First-principles data

At the optB88-vdW level, PtMo [P4/mmm, No. 123] shows a volume of 15 Å³/atom.
According to DFT-LDA, B2AlInPAs3 [Cm] has a highest zone-centre vibration of the computed cell of 682.0 cm⁻¹.
According to PET-OMat-S (machine-learned potential), Au2VNb [P4/mmm, No. 123] (+1.5% (110) biaxial strain) has a lowest optical phonon at the zone centre (negative if imaginary) of 61.21 cm⁻¹.
According to r2SCAN meta-GGA, Pb3ZnSTe2Se [Pm] (-1.2% uniaxial strain along [001]) has a calculated smallest direct gap of 1.044 eV.
At the HSE06+D3 level, InFBrI [R3m, No. 160] shows a lowest optical phonon at the zone centre (negative if imaginary) of 40.01 cm⁻¹.
At the r2SCAN meta-GGA level, Zn2HgSeTe2 [Imm2, No. 44] (under uniaxial strain of +1% in the [010] direction) shows a volume of 29 Å³/atom.
At the PET-OMat-S+D3(BJ) (machine-learned potential) level, Ga2In3Sc3N8 [P2/m, No. 10] shows a volume of 11 Å³/atom.
According to PET-MAD-S 1.6 (machine-learned potential), NaMgAu2In2 [P-3m1] has a formation energy of -0.4 eV/atom.
At the SevenNet-l3i5 (machine-learned potential) level, BiKF4 [I4_1/amd, No. 141] shows a bulk modulus of 56 GPa.
At the vdW-DF3-opt2 level, Hg4SSe3 [Pmmm, No. 47] (remark: doubtful) shows a density of states within about 0.2 eV of the Fermi level of 0.454 states/eV per atom.
At the DFT-LDA level, Ta2SiGe3 [C2, No. 5] shows a density of states within about 0.2 eV of the Fermi level of 0.310 states/eV per atom.
According to optB88-vdW, CdO [Fm-3m, No. 225] (-2.25% (110) biaxial strain) has a volume of 13 Å³/atom. Measurements on unstrained CdO (Fm-3m) find a volume of 12.94 Å³/atom (diffraction).
According to DFT (PBEsol), Cu2SrGe [R-3m, No. 166] (with the lattice vectors of SrCu2Sn) has a resistivity from phonons at 300 K (in the basal plane) of 25.04 μΩ cm, a resistivity from phonons at 300 K (along c) of 66.03 μΩ cm, an electron-phonon coupling constant λ of 0.445 and an electrons' mean free path at 300 K of 7.215 nm.
At the r2SCAN meta-GGA level, NbPd2Al [P4/mmm] shows a volume of 15 Å³/atom.
At the vdW-DF level, Sc2Te3 [P2_1/m, No. 11] shows a calculated smallest direct gap of 0.576 eV.
At the BEEF-vdW level, RuPt3 [Pmmm] shows a density of states within about 0.2 eV of the Fermi level of 1.462 states/eV per atom.
At the HSE06 hybrid DFT level, InAg2Au [I4/mmm, No. 139] shows a density of states within about 0.2 eV of the Fermi level of 0.252 states/eV per atom and a mean Fermi velocity of 12.80 10⁵ m/s.
According to SevenNet-l3i5+D3(BJ) (machine-learned potential), AlGa4AgTe8 [P-42m, No. 111] has a formation energy of -0.3 eV/atom.
According to PBEsol+D3(BJ), K5BrI4 [I4/mmm, No. 139] has a formation energy of -2.0 eV/atom.
According to r2SCAN meta-GGA, K2TlPBr6 [R-3] has a formation energy of -1.2 eV/atom.
According to r2SCAN meta-GGA, InSr3O [Pm-3m, No. 221] has a density of states within about 0.2 eV of the Fermi level of 0.846 states/eV per atom.
According to DFT (PBEsol), Zn3AuPd2 [P4/mmm, No. 123] (+1.5% (001) biaxial strain) has a lowest optical phonon at the zone centre (negative if imaginary) of 63.54 cm⁻¹.
At the HSE06 hybrid DFT level, B1 PbSe (-1% (110) biaxial strain) shows a calculated band gap of 0.6 eV. In experiments on unstrained PbSe (cubic, Fm-3m), the band gap is 0.27 eV (300 K).
At the r²SCAN+D3(BJ) level, Mo2S2SeTe [P1, No. 1] shows a lattice constant a of 3.293 Å, a lattice constant b of 5.690 Å, a lattice constant c of 6.729 Å, a density of 6.347 g/cm³, a mean distance to the nearest neighbour of 2.478 Å and a mean distance from Mo to its 6 nearest neighbours of 2.515 Å.